Fe2BP3O12 [P63/m] / AM05 / cell parameter a: 8.104 Å / cell parameter along the c axis: 7.466 Å [lab value: a = 8.031, c = 7.409 Å (293 K, diffraction)]